DFT (LDA) run on tetragonal V2Te (I4/mmm) finished: volume per atom = 15 A^3/atom
DFT-HSE06 run on orthorhombic SnSi2O6 (Ima2) finished: calculated bandgap = 5.2 eV
DFT-r2SCAN run on orthorhombic Ni2In3 (Immm) finished: heat of formation = 0.0 eV atom⁻¹; vs measured: Ni2In3 (P-3m1): formation enthalpy -103.6 kJ/mol (298.15 K, experimental value quoted from Schmid)
RPA@PBEsol run on tetragonal SnAlMn (I4mm) (remark: doubtful: it includes the strain energy of another functional's geometry) finished: heat of formation = 0.0 eV atom⁻¹
vdW-DF3-opt1 run on rhombohedral AlSCl (R3m) finished: volume per atom = 23 A^3/atom
MACE-MPA-0 (machine-learned potential) run on rhombohedral InLaS2 (R-3m) finished: heat of formation = -1.4 eV atom⁻¹
DFT-r2SCAN run on tetragonal Zn2ScGe (P4/mmm) finished: volume per atom = 16 A^3/atom
SCAN run on trigonal CV2 (P-3m1), +1% [0001] uniaxial strain finished: volume per atom = 11 A^3/atom; vs measured: unstrained CV2 (Pbcn): volume 10.99 Å³/atom (diffraction)